Simulation summary

Formula  Symmetry  Theory  Atomic volume [Å³ per atom]  observed
C15 TaV<sub>2</sub>  Fd-3m  DFT (r2SCAN)  14.9  volume 15.29 Å³/atom (diffraction)
Cd2SnSiAs4  I-4  r2SCAN+rVV10  25.7  -
FeGa  Pmna  DFT (r2SCAN)  13.0  FeGa (R-3m): volume 13.33 Å³/atom (diffraction)
KNiH<sub>3</sub>  P6<sub>3</sub>/mmc  DFT (r2SCAN)  12.5  -
ZrAsTe  Immm  r2SCAN+rVV10  22.8  -
Heusler Co2NbAl  Fm-3m  DFT (r2SCAN)  13.1  -
La<sub>3</sub>Cu<sub>3</sub>Bi<sub>4</sub>  I-43d  HSEsol  24.7  -
MgVO<sub>3</sub>  Cmcm  r2SCAN+U  13.9  MgVO3 (Cmmm): volume 13.88 Å³/atom (diffraction)
HfSe  P-6m2  r2SCAN+rVV10  19.1  -
Y<sub>2</sub>BiO<sub>2</sub>  I4/mmm  DFT (r2SCAN)  20.2  -
ZrNiGe  Pnma  DFT (r2SCAN)  15.5  -
antifluorite Mg<sub>2</sub>Ge  -  DFT (r2SCAN)  21.4  -